DFT results

When Cu2HgSnTe2Se2 (C2) is calculated with HSEsol, the volume is 26.5 Å³/atom. When orthorhombic AgPSe (Pnma, orthorhombic) is calculated with DFT (r2SCAN), the volume is 22.8 Å³/atom. We ran r2SCAN+rVV10 on orthorhombic Sc4O4S3 (Amm2, orthorhombic) and found that its volume is 14.0 Å³/atom. When monoclinic CuMo2O7 (P2/c, monoclinic) is calculated with DFT (r2SCAN), the volume is 15.2 Å³/atom. We ran r2SCAN+rVV10 on monoclinic Sc5Ge2 (C2/c, monoclinic) and found that its volume is 21.6 Å³/atom. We ran DFT (r2SCAN) on monoclinic Re3Ni7 (C2/m, monoclinic) and found that its volume is 11.8 Å³/atom. When triclinic MnGa11Se30 (P1, triclinic) is calculated with r2SCAN+rVV10, the volume is 25.1 Å³/atom. We ran r2SCAN+rVV10 on AlSbI6 (P21/m) and found that its volume is 49.6 Å³/atom. As measured, AlSbI6 (C2/m) has a volume of 43.04 Å³/atom (diffraction).